KTaO3 (Pm-3m), +2.25% shear strain between [110] and [001] | DD-RSH-CAM | calculated minimum direct band gap: 4.874 eV [experimental value: unstrained KTaO3 (Pm-3m): smallest direct gap = 4.15 eV (295 K, spectroscopic ellipsometry)]
C₂H₄O₂SSe (Pc, No. 7), ε = -3% along [010], all other strain components zero | HSE06+D3 | calculated minimum direct band gap: 4.646 eV
La2PbI2 (R-3m), +1% biaxial strain in the (001) plane, other dimensions held | vdW-DF3-opt1 | calculated minimum direct band gap: 0.463 eV
V4Co5Sb5 (I-4), +2% biaxial strain in the (100) plane, other dimensions held | r²SCAN | calculated minimum direct band gap: 1.071 eV
Ga₂STe₂ (C2/m, No. 12), +1.2% shear, axes [001] and [010] | HSE06+D3(BJ) | calculated minimum direct band gap: 1.646 eV
LaTeF (P4/nmm, No. 129) | MGGAC | calculated minimum direct band gap: 1.117 eV
6H-SiC (P63mc), +1.5% shear strain between [1-100] and [11-20] | B3PW91 | calculated minimum direct band gap: 4.569 eV | median of the optical transition energies: 9.135 eV [experimental value: unstrained SiC (cubic, F-43m): smallest direct gap = 6.0 eV (300 K)]
V₂MoO₈ (Cmm2, No. 35) | PBEsol0 | calculated minimum direct band gap: 3.244 eV | median of the optical transition energies: 6.824 eV
C₁₈H₁₂N₆NiS₄ (P1̄, No. 2), pressure: 2 GPa | r2SCAN+D3(BJ) | calculated minimum direct band gap: 1.216 eV
Cs₂CuRhF₆ (Fm3̄m, No. 225) | r²SCAN | calculated minimum direct band gap: 0.978 eV
SbSc₃Se₆ (P2₁/m, No. 11) | GW (G0W0 from HSE06) | calculated minimum direct band gap: 1.929 eV
chalcopyrite lithium selenoindate | HSE06 | calculated minimum direct band gap: 2.633 eV [experimental value: LiInSe2 (Pna21): band gap = 2.83 eV (298 K)]
Ta2O5 (C2/m), +2.4% uniaxial strain along [100], other dimensions held | HSE06 | calculated minimum direct band gap: 4.654 eV [experimental value: unstrained Ta2O5 (Amm2): band gap = 4.0 eV (powder, diffuse reflectance)]
K3RbZnP2 (R3m) | HSE06 | calculated minimum direct band gap: 1.645 eV
beta-acetonitrile (ethanenitrile), pressure: 1 GPa | HSE12 | calculated minimum direct band gap: 8.703 eV | hole effective mass (harmonic mean over directions): 1.677 m₀
SnZrO₃ (Amm2, No. 38) | HSE06 | calculated minimum direct band gap: 3.371 eV | median of the optical transition energies: 7.779 eV
CaSn₂S₃ (P3̄m1, No. 164), pressure: 3 GPa | HSE06 | calculated minimum direct band gap: 0.752 eV | median of the optical transition energies: 4.219 eV
CoPTe (P2₁3, No. 198) | HSE06 | calculated minimum direct band gap: 1.389 eV | hole effective mass (harmonic mean over directions): 0.265 m₀
Sn₄H₈N₂S₂ (C2/c, No. 15) | PBE0 | calculated minimum direct band gap: 3.548 eV
LiO2Cl (Cmcm) | HSE06+D3(BJ) | calculated minimum direct band gap: 5.272 eV
rutile HfO2 (P42/mnm) | HSE06 | calculated minimum direct band gap: 5.632 eV [experimental value: HfO2 (phase not stated): smallest direct gap = 5.9 eV]
Hf₂ZrSe₄Te₂ (Cm, No. 8), pressure: 2 GPa | HSE06+D3(BJ) (remark: doubtful) | calculated minimum direct band gap: 0.558 eV
HfSn₄Se₁₀ (P3̄m1, No. 164), biaxial ε_∥ = -0.5%, (0001) plane | HSE06@PBE | calculated minimum direct band gap: 1.602 eV
LaSeH (P-6m2), on the lattice of LuSeH | HSEsol | calculated minimum direct band gap: 2.758 eV | median of the optical transition energies: 6.398 eV